hexagonal boron phosphide (BP) (space group P6̄m2, hexagonal) | rev-vdW-DF2 | shear modulus (Hill average) 46.97 GPa | Young's modulus (Hill average) 115.4 GPa | elastic constant C11 405.7 GPa | elastic constant C12 110.4 GPa | elastic constant C13 -1.14 GPa; vs experiment: BP (F-43m): shear modulus = 136 GPa, Young's modulus = 324 GPa
orthorhombic IrMnNbNi (space group Pmm2, orthorhombic), under uniaxial strain of +1% in the [100] direction | PBEsol | lattice constant a 2.757 Å | lattice constant b 3.669 Å | lattice constant c 5.356 Å | density 12.22 g/cm³ | mean distance to the nearest neighbour 2.579 Å | shortest distance from Mn to its first shell of neighbours 2.607 Å
trigonal Bi₂LaLi₃ (space group P3̄m1, trigonal), (0001) biaxial strain, ε = +1% | PBEsol | volume 24.0 Å³/atom; vs experiment: unstrained Bi2LaLi3 (P-3m1): volume = 24.06 Å³/atom (200 K, diffraction)
orthorhombic Ge₂Si (space group Imm2, orthorhombic), P = 8 GPa | LDA | calculated band gap 0.34 eV
cubic Laves phase Au₂Na, (001) biaxial strain, ε = -0.5% | PBE | lowest optical phonon at the zone centre (negative if imaginary) 54.87 cm⁻¹
tetragonal ordered In₀.₂Ga₀.₈P (space group I4̄, tetragonal) | PBEsol | formation energy -0.36 eV/atom
trigonal S₂TeZn₃ (space group P3m1, trigonal) | Stillinger-Weber (force field) | bulk modulus 106 GPa
tetragonal tin disulfide (SnS₂) (space group P4₂/mnm, tetragonal) | PBEsol | lattice constant a 6.060 Å | lattice constant c 3.787 Å | density 4.367 g/cm³ | mean distance to the nearest neighbour 2.516 Å; vs experiment: SnS2 (α): density = 4.5 g/cm³
cubic FHMg (space group F4̄3m, cubic) | PBEsol | volume 9.6 Å³/atom
SrLuNi2O5 (space group Pmma) | PBE+U | net magnetic moment 0.33 μB/atom
orthorhombic GeNbSi₃W (space group Amm2, orthorhombic), +3.6% equibiaxial strain in (100), other strain components zero | PBE | density of states within about 0.2 eV of the Fermi level 0.294 states/eV per atom | energy relative to the unstrained cell 51.88 meV/atom | mean in-plane stress, positive in tension 14.16 GPa
η-NRu₂Zr₄, P = 4 GPa | PET-OMat-S+D3(BJ) (machine-learned potential) | volume 16.1 Å³/atom